Benchmark for Rb2NaYF6 (Fm-3m)

Volume: measured: 17.59 Å³/atom (diffraction) | calculated: PBE 18.28 Å³/atom